Benchmark for RbAg2FeV2O8 (P-3)

Curie-Weiss temperature
- calculated, r²SCAN+U: -8.1 K
- measured: -20 K (roughly, from the magnetic susceptibility, on a powder)